Computed values

| formula | symmetry | system | functional | remark | result | experiment |
|---|---|---|---|---|---|---|
| RbNa2Al4Ti6N13 | P-3m1, #164 | - | r2SCAN+rVV10 | - | share of the equilibrium shape on its main form of face 65 %; elongation of the equilibrium shape 1; sphericity of the equilibrium shape 0.69; formation energy of a 5 nm particle -1.377 eV per atom | - |
| Ac3BiSc2S6 | Cmc21 | - | HSE | - | computed band gap 0.65 eV | - |
| FeHfN2 | P3m1, #156 | - | r²SCAN | - | volume 11.9 Å³ per atom | - |
| Th2O2Se | P-3m1, #164 | - | r²SCAN | - | bulk modulus 132 GPa | - |
| NdAlB4 | Cmmm, #65 | - | r²SCAN | - | density 5.45 g/cm³; energy above competing phases 85 meV/atom; states at Fermi level 0.13 per eV per atom | - |
| Sr11P6O2 | P-4m2 | - | r²SCAN | - | formation energy -1.59 eV per atom | - |
| CeThO4 | I41/amd, #141 | - | r²SCAN | - | density 8.60 g/cm³; energy above competing phases 8 meV/atom; cohesive energy 7.49 eV/atom | - |
| Li20Sr10GeSi8O36(O2)2 | P1 | (100) surface | r²SCAN | - | surface energy 0.93 J/m² | - |
| Ca2Y2Mn2O9 | P321, #150 | - | HSE | the magnetic order is undecided | magnetic moment 0.13 μB per atom | - |
| Nb7V8AsO32 | P1, #1 | - | r2SCAN+U | - | shear modulus 107 GPa; Young's modulus 277 GPa | - |
| PtTe4 | C2/m, #12 | - | r2SCAN+rVV10 | - | density 8.80 g/cm³; energy above competing phases 94 meV/atom; cohesive energy 3.39 eV/atom; states at Fermi level 0.53 per eV per atom | - |
| NaCl-type praseodymium nitride | - | - | r²SCAN | - | formation energy -1.50 eV per atom | formation enthalpy = -321.3 kJ/mol (powder, 298 K, oxide melt solution calorimetry) |
| K3SrCaY3Mn4O16 | Cm, #8 | - | r²SCAN | - | volume 12.4 Å³ per atom | - |
| Sc3SbS6 | R-3, #148 | - | r2SCAN+rVV10 | - | magnetic moment 0.00 μB per atom | - |
| BiP5 | R3, #146 | - | r²SCAN | - | formation energy 0.05 eV per atom | - |
| AlGe7 | P-43m, #215 | - | r²SCAN | - | formation energy 0.06 eV per atom | - |